cubic Co1 Ga1 Ru1 V1 (F4̄3m) by PBEsol+DMFT -> max. long-lived d moment (PM state) 0.615 Bohr magnetons, largest instantaneous d-shell moment m_inst 1.802 Bohr magnetons, quasiparticle mass enhancement 1/Z 1.771
triclinic C₄H₁₅B₁₁Br₆Sn (P1̄) by r2SCAN+D3(BJ) -> effective mass of electrons 0.96 mₑ
Ca2Ni3CuSiGe (P3m1) by DFT (PBEsol) -> single-crystal elastic constant C33 110.7 GPa, single-crystal elastic constant C44 21.98 GPa, ν_H 0.271, v_L (polycrystal) 5.219 km/s, transverse elastic wave velocity in the polycrystal 2.925 km/s, Debye temperature Θ_D from the average sound velocity 376.8 K
tetragonal Ni1 Ru1 W2 (P4/mmm) by r2SCAN meta-GGA -> formation energy from the elements 0.03 eV per atom
monoclinic C₃H₆O (P2₁/c), under an applied pressure of 1.5 GPa by MS0 -> theoretical smallest direct gap 4.228 eV
tetragonal Ge1 Sn4 Te5 (I4), (001) biaxial strain, ε = +3% by PET-OMAD-S (machine-learned potential) -> strain energy 19.21 meV per atom, average of the two in-plane principal stresses (tension taken as positive) 3.185 GPa
tetragonal Au1 Ga1 S2 (P4₂/m), lattice parameters set to AuAlS₂ values by HSE06 hybrid DFT -> compression modulus 10 GPa
CdZn4S2Se3 (R3m), -2.4% biaxial strain in the (0001) plane by HSE06 hybrid DFT -> theoretical VBM–CBM gap 2.32 eV
C6H4S4 (P21/c), at 6 GPa by r2SCAN+D3(BJ) -> average volume per atom 10.9 Å³ per atom; vs measured: C6H4S4 (P21/c) at ambient pressure: volume 13.96 Å³/atom (150 K, diffraction)
monoclinic C1 F2 O1 S1 (P2₁/c), -2.25% (010) biaxial strain, out-of-plane dimension fixed by r2SCAN+D3(BJ) -> strain energy 1.310 meV per atom, average of the two in-plane principal stresses (tension taken as positive) -0.669 GPa
orthorhombic Ge1 In1 Sc1 (Cmcm) by DFT (PBEsol) -> density 6.371 g/cm^3, ⟨d_NN⟩ 2.799 Å, lattice parameter a 4.185 Å, length of lattice vector b 10.14 Å, c 5.709 Å, average nearest-neighbor distance at the 10-coordinate In site 2.982 Å
tetragonal As1 Cd1 Gd1 O1 (P4/nmm), (001) biaxial strain, ε = -2.4% by DFT (PBEsol) -> lattice parameter a 3.982 Å, c 9.168 Å, density 8.238 g/cm^3, ⟨d_NN⟩ 2.508 Å, shortest Gd nearest-neighbour distance 2.280 Å, first-shell Gd bond distance (max.) 2.280 Å
hexagonal As1 Ni1 P1 Zr2 (P6₃/mmc) by DFT (PBEsol) -> electronic density of states near the Fermi level (within about 0.2 eV) 0.183 states/eV per atom
triclinic C₇H₇Cl₂CuN₇ (P1̄) by DD-r2SCANH -> maximum site-projected spin moment 0.756 Bohr magnetons
tetragonal Cu5 Sn4 (I4/mmm), lattice parameters set to Cu₅Al₄ values by r2SCAN meta-GGA -> electronic density of states near the Fermi level (within about 0.2 eV) 0.292 states/eV per atom
L12 TiPt3 (Pm-3m), -1% uniaxial strain along [110] by DFT (PBEsol) -> average volume per atom 14.8 Å³ per atom; vs measured: unstrained TiPt3 (Pm-3m): volume 14.80 Å³/atom (diffraction)
tetragonal Ge4 N8 Si1 Sn1 (I4̄) by DFT (PBEsol) -> compression modulus 186 GPa
Ag4AlGa3Te8 (P1) by DFT (PBEsol) -> average volume per atom 28.9 Å³ per atom
monoclinic Al4 As3 Ga2 P3 (Pm) by GFN1-xTB (tight binding) -> average volume per atom 21.9 Å³ per atom
Mg2Ni2Ga3 (C2/m) by DFT (PBEsol) -> electronic density of states near the Fermi level (within about 0.2 eV) 0.303 states/eV per atom
tetragonal Co1 In1 Pt6 (P4/mmm) by DFT-LDA (remark: not the ground state) -> magnetic moment per atom 0.36 μB/atom
InAl4NAs4 (Imm2) by HSE06 hybrid DFT -> theoretical smallest direct gap 1.063 eV
Cu2GaAlO4 (P-3m1) by DFT (PBEsol) -> compression modulus 174 GPa
cubic Ag1 Co2 S4 (Fd3̄m), under an applied pressure of 7.5 GPa by vdW-DF-cx -> electronic density of states near the Fermi level (within about 0.4 eV) 0.491 states/eV per atom
tetragonal Al1 Bi3 Ni12 (P4/mmm) by r2SCAN meta-GGA -> density 10.92 g/cm^3, ⟨d_NN⟩ 2.577 Å, lattice parameter a 3.743 Å, c 14.74 Å, average nearest-neighbor distance at the 12-coordinate Bi site 2.668 Å
BiInO3 (Pna21), +0.75% biaxial strain in the (100) plane by HSE06 hybrid DFT -> absorption edge at α = 10 μm⁻¹ 4.330 eV, 589 nm reflectivity 15.70 %, n(589 nm) 2.313, extinction coefficient κ (λ = 589 nm) 0.000, n(193 nm) 2.212, extinction coefficient κ (λ = 193 nm) 1.442
hexagonal N (P6₃/mmc), (0001) biaxial strain, ε = +2% by rev-vdW-DF2 (remark: doubtful: two programs disagree under rev-vdW-DF2) -> average volume per atom 22.6 Å³ per atom
monoclinic Au1 Cl4 K5 (C2/m) by DFT (PBEsol) (remark: doubtful) -> effective mass of electrons 0.84 mₑ
trigonal As2 Ga2 In1 P1 (P3m1) by N12-SX -> theoretical smallest direct gap 1.087 eV
monoclinic Au6 In5 (C2/m) by HSEsol -> theoretical VBM–CBM gap 0.00 eV
BeHg3S4 (P-43m) by HSEsol -> theoretical smallest direct gap 1.503 eV, harmonic average of the effective mass of holes over crystal directions 0.834 mₑ
trigonal Hf3 Se5 Te3 Ti1 (P3m1), uniaxial strain ε = +2.4% along [11̄00] by HSE06+D3(BJ) -> electronic density of states near the Fermi level (within about 0.4 eV) 0.194 states/eV per atom